DFT results

Compound; Symmetry; Case; experiment; Functional; Remark; Result
RbCoBiCl6(11-20) slab; P312, #149; 6.7 Å film; -; DFT (r2SCAN); -; EA 4.55 eV
Hf2ZrSnS8; C2/m, #12; -; -; DFT-LDA; -; mh* (harmonic average over directions) 0.752 m0
YSc7; Fm-3m, #225; neutral oxygen in an interstitial position, 32-atom cell; -; OFR2; -; DOS within ~0.4 eV of EF 1.739 states/eV per atom
AgCdGaSe3; Cc, #9; -; -; DFT (PBEsol); -; mean atomic volume 25.6 Å³/atom
PtAgBi2O6; R3, #146; neutral nitrogen in an interstitial position, 30-atom cell, from the pure elements; -; DFT-LDA; doubtful: it includes the strain energy of another functional's geometry; ΔEf 1.20 eV
BaLaNi2As2; P-3m1, #164; -; -; MS1; doubtful: it includes the strain energy of another functional's geometry; formation energy -0.92 eV per atom
ErSeI; Pmmn, #59; nanosheet, 1 layer; -; rVV10; "not the ground state; doubtful: the cells may be in different spin or electronic states, so their differences needn't come from the stated change"; EA 6.12 eV
Ru5CuAl6; Immm, #71; neutral nitrogen in an interstitial position, 24-atom cell; -; vdW-DF-C09; -; DOS within ~0.4 eV of EF 0.389 states/eV per atom
Ti4W(010) slab; P21/m, #11; 4.6 Å film; -; hybrid DFT (HSE06); doubtful: it includes the strain energy of another functional's geometry; surface energy σ 2.22 J/m^2
Nb3Sb2Te5; I-43m, #217; tin replacing antimony, 1 in 8; -; r2SCAN+rVV10; -; substitution energy E_sub 0.75 eV
LaYO3(10-11) slab; P6/mmm, #191; 4.0 Å film; -; HSE12; -; IP 5.12 eV
W2B; I4/mcm, #140; selenium replacing boron, 1 in 8; -; TM; -; DOS within ~0.4 eV of EF 0.557 states/eV per atom
SrPtGa(11-20) slab; P-6m2, #187; 8.6 Å film; -; DFT (PBEsol); -; electron work function 3.41 eV
Y8GaGe3Te4; R-3m, #166; silicon replacing germanium, 1 in 6; -; HISS; -; DOS within ~0.4 eV of EF 0.285 states/eV per atom
SC16 GaAs; Pa-3, #205; bismuth replacing arsenic, 1 in 16; -; DFT-LDA; -; theoretical occupied-unoccupied gap 0.000 eV
PtAuGa2; Pmc21; (110) surface, 9.3 Å film; -; mBEEF; -; DOS within ~0.2 eV of EF 0.290 states/eV per atom
V6CrOsRu4; Immm, #71; -; -; DFT (PBEsol); -; "DOS within ~0.4 eV of EF 1.104 states/eV per atom; isotropic shear modulus μ (Hill approximation) 114.6 GPa; E_Hill 302.3 GPa; max. Γ phonon freq. (computed cell) 299.4 cm⁻¹; alloy formation enthalpy from the Immm parent compounds V6CrRu5 and V6CrOs5 -3.620 meV/atom; Hill-averaged Poisson ratio 0.319"
La2Zn2In; P4/mbm, #127; neutral lanthanum self-interstitial, 30-atom cell, from the pure elements; -; r2SCAN+D3(BJ)+SOC; doubtful: it includes the strain energy of another functional's geometry; ΔEf 1.69 eV
ScGa2AlN4; Cmmm; -; -; DFT (PBEsol); -; "theoretical largest eigenvalue gap in the neighborhood of the Fermi level 0.383 eV; theoretical occupied-unoccupied gap 0.383 eV"
Sc2ZnGa(110) slab; Fm-3m, #225; 7.0 Å film; -; HISS; -; DOS within ~0.2 eV of EF 0.542 states/eV per atom
In3PAs2(100) slab; Imm2, #44; 6.4 Å film; bulk In3PAs2 (alloy, F-43m): band gap = 0.7 eV (0 K, transmission edge and photoluminescence); DFT (PBEsol); -; theoretical E_gap 0.41 eV
Ca2FeWO6; R3, #146; niobium replacing tungsten, 1 in 4; -; hybrid DFT (HSE06); -; "DOS within ~0.4 eV of EF 0.004 states/eV per atom; net spin magnetisation per cell 17 Bohr magnetons; largest single-site spin moment (m_max) 4.098 Bohr magnetons"
Ba3ScFe2O9; P-3m1; neutral Ba vacancy (site 2 of 2), 30-atom cell; -; r2SCAN+rVV10; -; "DOS within ~0.4 eV of EF 0.205 states/eV per atom; spin polarization near EF -16.08 %; net spin magnetisation per cell 12.07 Bohr magnetons; largest single-site spin moment (m_max) 2.481 Bohr magnetons"
Cr2Ga2SeS5; Cm, #8; -; -; rev-vdW-DF2; -; formation energy -0.74 eV per atom
Ta2WMo; F-43m, #216; neutral molybdenum-site vacancy, 32-atom cell; -; hybrid DFT (HSE06); -; DOS within ~0.4 eV of EF 0.681 states/eV per atom
Sc5Se4; I4/m, #87; neutral scandium-site vacancy (4-fold site), 27-atom cell; -; HISS; -; DOS within ~0.4 eV of EF 0.628 states/eV per atom
LaIrIn2(001) slab; Cmcm, #63; 16.3 Å film; -; DFT-LDA; -; electron work function 4.11 eV
LaPTe(010) slab; Pnma, #62; 4.0 Å film; -; r2SCAN+D4; -; EA 4.55 eV
Pt2CuZn; P4/mmm, #123; neutral platinum-site vacancy, 32-atom cell, from the pure elements; -; hybrid DFT (HSE06); doubtful: it includes the strain energy of another functional's geometry; ΔEf 1.79 eV
Pb2As3O6Br; P21/m, #11; silicon replacing arsenic (site 1 of 3), 1 in 12; -; DFT (r2SCAN); -; net spin magnetisation per cell 1 Bohr magnetons
Cd2Zn2S3Te; Pm, #6; neutral cadmium-site vacancy (next to 4 S), 32-atom cell; -; DFT (r2SCAN); -; "theoretical largest eigenvalue gap in the neighborhood of the Fermi level 1.641 eV; theoretical occupied-unoccupied gap 0.000 eV"
Sr4Ca3Zn2(010) slab; C2/m, #12; 4.2 Å film; -; DFT (PBEsol); doubtful; DOS within ~0.2 eV of EF 0.968 states/eV per atom